Calculated properties

HSE06 hybrid DFT predicts that the Ge(C) defect in hexagonal CsPbCO3F in P-6m2, No. 187 (1-in-6 replacement) (remark: doubtful: the cell's symmetry or starting geometry may have kept it from a lower structure) has an average of the 3 shortest interatomic distances from the doping site of 1.681 angstrom and a volume change per atom of 3.617 %.
r2SCAN meta-GGA gives the Zr(Ti) defect (3-fold site) in trigonal Hf2Ti3N4 in P-3m1, No. 164 (1-in-12 replacement) a ΔE_sub of 0.25 eV.
r2SCAN meta-GGA gives the (110) surface plane of tetragonal Mg4MnPd5 in P4/mmm, No. 123 (film 8.5 angstroms in thickness) (remark: not the ground state) a work function Φ of 4.06 eV.
DFT (PBEsol) gives the (100) surface plane of tetragonal BaVNiAs2 in I-4m2, No. 119 (film 4.0 angstroms in thickness) an E_vac − E_VBM of 4.30 eV.
DFT (PBEsol) gives the Zn(Al) defect in tetragonal YAlGe in I4/mmm, No. 139 (1-in-10 replacement) a DOS within ~0.4 eV of E_F of 0.399 states/eV per atom.
r2SCAN meta-GGA gives hexagonal Mn4AuC2As in P-6m2, No. 187 an average volume per atom of 11.8 Å³ per atom.
PET-MAD-S 1.6 (machine-learned potential) gives Zr2Ti4TaMoGe4 in I4mm a transverse elastic wave velocity in the polycrystal of 2.550 km s⁻¹ and a Debye temperature derived from elastic moduli of 331.9 K.
HSEsol predicts that the N(B) defect in rhombohedral Pt3B2 in R-3c, No. 167 (1-in-16 replacement) has a DOS within ~0.4 eV of E_F of 0.166 states/eV per atom.
PET-OMat-S (machine-learned potential) gives trigonal Ti2AgAl3 in P3m1, No. 156 a VRH shear modulus G of 32.00 GPa, a Hill-averaged Young's modulus of 86.00 GPa, a second-order elastic constant C11 of 132.7 GPa, a second-order elastic constant C12 of 77.87 GPa, a second-order elastic constant C13 of 51.07 GPa and a second-order elastic constant C33 of 204.9 GPa.
r2SCAN meta-GGA predicts that orthorhombic BeCdSe2 in Pna2_1, No. 33 has a length of lattice vector a of 6.788 angstrom, a b of 8.030 angstrom and a c-axis length of 6.524 angstrom.
r2SCAN meta-GGA predicts that Zr substituting for Ti in Hf2TiO6 in P42/mnm (1 in 4) has a ΔE_sub of -1.09 eV.
PET-OMat-S (machine-learned potential) gives orthorhombic NbWMo4 in Cmm2, No. 35 an average volume per atom of 16.2 Å³ per atom.
r2SCANh+SOC gives Cs substituting for Fr in Fr2Pd3Te4 in Fmmm (1 in 8) a calculated widest gap in the density of states around E_F of 1.333 eV and a calculated HOMO-LUMO gap of 1.333 eV.
PET-OMat-S (machine-learned potential) gives the (001) surface plane of tetragonal FeAu4 in I4/mmm, No. 139 (film 9.9 angstroms in thickness) a surface energy of 0.81 J/m2.
HSE06 hybrid DFT gives GdRu4Sn6 in I-42m a calculated energy band gap of 0.00 eV.
HSE06 hybrid DFT gives the Pb(Sn) defect in hexagonal Y6NiSn2 in P-62m, No. 189 (1-in-6 replacement) a DOS within ~0.4 eV of E_F of 0.964 states/eV per atom.
mBEEF gives tetragonal Ta2Pt in I4/mcm, No. 140 a calculated energy band gap of 0.00 eV.
r2SCAN meta-GGA gives the Pt(Ni) defect in tetragonal Mn2IrCo2NiGa2 in P-4m2, No. 115 (1-in-4 replacement) a ΔE_sub of -0.62 eV.
HISS gives an isolated sheet of monoclinic Sn4GeS4Se6 in Cm, No. 8 (1L) an E_vac − E_VBM of 6.90 eV.
HSE12 gives the Ag(Ni) defect in orthorhombic NiP2 (nickel diphosphide) in Pnnm, No. 58 (12.5% Ag-doped) a DOS within ~0.4 eV of E_F of 0.182 states/eV per atom.
r2SCAN+rVV10 predicts that the Al(As) (q = 0) defect (site 2 of 4) in rhombohedral Al7P3As4 in R3m, No. 160 (56-atom host supercell) has a calculated HOMO-LUMO gap of 0.000 eV.
PBEsol+DMFT gives the (11-20) surface of HfTaNb in P3m1 (4.7 Å film) a largest persistent d-electron local moment in the paramagnet of 0.160 μB, a max. d-shell μ_inst of 1.756 μB and a quasiparticle mass enhancement of 1.049.
DFT (PBEsol) predicts that the (101) surface of Au8Al in I4/mmm (3.6 Å film) (remark: doubtful) has a DOS within ~0.2 eV of E_F of 0.458 states/eV per atom.
r2SCAN+rVV10 gives the Nb(Si) defect (site 1 of 2) in 4H-silicon carbide in P6_3mc, No. 186 (1-in-16 replacement) a total spin moment per cell of 1 μB and a maximum spin magnetic moment on a single atom of 0.437 μB.
PET-OMAD-S (machine-learned potential) predicts that monoclinic Pb6Se3STe2 in C2, No. 5 has an average volume per atom of 29.7 Å³ per atom.
HSE06 hybrid DFT gives the (010) surface plane of orthorhombic K2AuCoO4 in Amm2, No. 38 (film 4.4 angstroms in thickness) a calculated energy band gap of 3.82 eV.
HSEsol predicts that the (100) surface plane of tetragonal Hf6MoAl in I4/mmm, No. 139 (film 6.8 angstroms in thickness) (remark: doubtful: it includes the strain energy of another functional's geometry) has a surface energy of 2.00 J/m2.
HSE06 hybrid DFT gives the (010) surface of YTaN2O in Pmc21 (6.1 Å film) a calculated energy band gap of 2.55 eV. Experiment gives bulk YTaN2O (alloy, Pnma) a band gap of 2.1 eV (diffuse reflectance).
HSE06 hybrid DFT predicts that a neutral Zn interstitial in CdZn5SSe5 in Cm (36-atom cell, from the pure elements) has an E_f of 2.59 eV.
r2SCAN+rVV10 predicts that the Fe(Ge) (q = 0) defect in trigonal Hf6FeGe2 in P31m, No. 157 (supercell size: 27 atoms, reference: pure elements) has an E_f of 2.79 eV.
DFT (PBEsol) predicts that the (110) surface plane of tetragonal PdNi3 in P4/mmm, No. 123 (film 3.6 angstroms in thickness) has an average nearest-neighbour interatomic distance of 2.367 angstrom, an extent of the slab's atomic coordinates along the surface normal of 1.989 angstrom and a smallest interatomic separation of 2.309 angstrom.
HSE06 hybrid DFT gives the (110) surface of Zr3Fe2Cu in P4/mmm (6.6 Å film) a DOS within ~0.2 eV of E_F of 0.533 states/eV per atom.